Calculations on bismuth titanium oxide (BiTiO3) [#160] with DFT-LDA yield an atomic volume of 11.9 A^3/atom.
With PET-MAD-S 1.6 (machine-learned potential), we obtain for B2 In1 Sb3 [#44] (remark: without LO-TO splitting) a maximum zone-center phonon frequency (no LO-TO splitting) of 543 cm^-1.
When SiC (P63mc) is measured, the band gap is 3.2 eV (4H, scanning tunnelling spectroscopy). Calculations on 4H-SiC with GGA-PBEsol yield a calculated electronic band gap of 2.10 eV.
With rev-vdW-DF2, we obtain for a 2D form of Bi1 Ge1 Sb1 Te4 a calculated electronic band gap of 0.34 eV.
Calculations on PbSnSSe [Pmm2] (-1.5% biaxial strain in the (001) plane) with GGA-PBE yield an a-axis lattice constant of 4.181 angstrom, a lattice parameter b of 5.931 angstrom, a length of lattice vector c of 4.460 angstrom, a mass density of 6.559 g/cm^3, an average distance from each atom to its closest neighbor of 2.860 angstrom and a shortest bond length from S to its first coordination sphere of 2.742 angstrom.
When HfS2 (P-3m1) is measured, the band gap is 1.96 eV. Calculations on hafnium sulfide (HfS2) [#14] with GGA-PBEsol yield a calculated electronic band gap of 0.81 eV.
Calculations on Sc2InN3 [C2/m] with DFT-LDA (remark: doubtful: it includes the strain energy of another functional's geometry) yield an energy difference ΔE with respect to the Immm ordered configuration of -3.256 meV per atom.
Calculations on demicheleite-(Br) (BiSBr) [#62] (uniaxial strain ε = -2.4% along [001]) with PBE+D3(BJ) yield a maximum distance from Br to its first-shell neighbors of 3.036 angstrom and an average lateral strain of 0.770 %.